Simulation summary

| crystal | space group | system | theory | remark | result | experimental value |
|---|---|---|---|---|---|---|
| orthorhombic In₅TaTi₆ (010) surface | Cmmm, #65 | 13.1 Å film | r2SCAN | - | surface energy 1.32 J/m2 | - |
| tetragonal FeS₄Sc₂ | I4₁/amd, #141 | - | PBEsol | - | lattice constant a 7.307 Å; lattice constant c 10.33 Å | - |
| tetragonal LaSb (110) surface | P4/mmm, #123 | 8.8 Å film | optB86b-vdW | doubtful | density of states within about 0.2 eV of the Fermi level 0.540 states/eV per atom | - |
| delta-Al₃Pd₂ | - | Rh atom occupying an Al lattice site (Rh_{Al}) (6-fold site), 1 in 27 | r2SCAN | - | lattice constant a 4.228 Å; lattice constant c 5.153 Å; mean distance from the doped site to its 6 nearest neighbours 2.673 Å; change in volume per atom 0.316 % | - |
| hexagonal GaPdSr | P-62m, #189 | - | PBEsol | - | density of states within about 0.4 eV of the Fermi level 0.518 states/eV per atom | - |
| Pd3Te2 | R32 | (0001) surface, 5.3 Å film | PBEsol | - | surface energy 1.06 J/m2 | - |
| tetragonal RuSn₃Sr (100) surface | I4mm, #107 | 4.8 Å film | PBEsol | - | surface energy 0.86 J/m2 | - |
| RbAgH2Br4 | I222 | O substituting for Br, 1 in 16 | ωB97X | doubtful | computed widest gap near the Fermi level 6.062 eV | - |
| cubic NNi₃Zn | Pm-3m, #221 | B atom occupying a N lattice site (B_{N}), 1 in 8 | PBEsol | - | substitution energy 0.34 eV | - |
| monoclinic LaMg₉Y₂ | C2/m, #12 | neutral missing Mg atom (v_{Mg}) (site 2 of 3), 36-atom cell | OFR2 | - | density of states within about 0.4 eV of the Fermi level 0.905 states/eV per atom | - |
| orthorhombic GeLa₃S₂ (001) surface | Immm, #71 | 6.3 Å film | rMS-RPBEl | - | density of states within about 0.2 eV of the Fermi level 0.464 states/eV per atom | - |
| Ca3PtZn8 | R-3m | - | r2SCAN | - | density of states within about 0.4 eV of the Fermi level 0.401 states/eV per atom | - |
| monoclinic Ca₄MgSn₃ | C2/c, #15 | - | HSE06 | - | density of states within about 0.4 eV of the Fermi level 0.569 states/eV per atom | - |
| cubic Ba₂FeHfO₆ | Fm-3m, #225 | neutral missing O atom (v_{O}), 30-atom cell | r2SCAN+rVV10 | - | density of states within about 0.4 eV of the Fermi level 0.110 states/eV per atom; spin polarisation near the Fermi level 99.29 %; net spin moment of the cell 14 μB; largest spin moment on one atom 3.877 μB | - |
| rhombohedral Cl₆CsIn₂Y | R3, #146 | Hg atom occupying an In lattice site (Hg_{In}) (site 2 of 2), 1 in 6 | HSE06 | - | computed widest gap near the Fermi level 2.825 eV; computed gap between filled and empty levels 0.942 eV; net spin moment of the cell 1 μB; largest spin moment on one atom 0.434 μB | - |
| orthorhombic BaO₂Zn | Pnma, #62 | - | PBEsol | - | volume 15.9 Å³/atom | BaO2Zn (P3121): volume = 17.00 Å³/atom (diffraction) |
| Ti2TaNb3 | P-1 | (010) surface, 5.3 Å film | r2SCAN | - | density of states within about 0.2 eV of the Fermi level 1.639 states/eV per atom | - |
| Ca4BiTe2I | I4/mmm | Si substituting for Bi, 1 in 4 | DD-RSH-CAM | doubtful | computed widest gap near the Fermi level 0.903 eV; computed gap between filled and empty levels 0.903 eV | - |
| monoclinic At₃In | C2/m, #12 | isolated sheet, 2 layers | r2SCAN+SOC | - | electron affinity 4.17 eV | - |
| BaZnSe2 | P42/m | (101) surface, 8.5 Å film | HSE03+SOC | - | computed band gap 2.87 eV | - |
| half-Heusler NiSbTi | - | Cu atom occupying a Ni lattice site (Cu_{Ni}), 1 in 8 | LDA | - | density of states within about 0.4 eV of the Fermi level 1.317 states/eV per atom | - |
| monoclinic MoS₅SeTa₂ | Cm, #8 | - | r2SCAN+D3(BJ) | - | computed band gap 0.00 eV | - |
| cubic AuCuRhZn (110) surface | F-43m, #216 | 8.5 Å film | PBEsol | - | density of states within about 0.2 eV of the Fermi level 0.375 states/eV per atom | - |
| monoclinic ordered Sn₀.₄₃₇₅Si₀.₅₆₂₅ | Cm, #8 | neutral missing Si atom (v_{Si}) (site 4 of 9), 48-atom cell | HSEsol | doubtful: the moment doesn't fit the electron count, so bands are partly filled on this k-mesh | computed gap between filled and empty levels 0.000 eV; net spin moment of the cell 1 μB; largest spin moment on one atom 0.117 μB | - |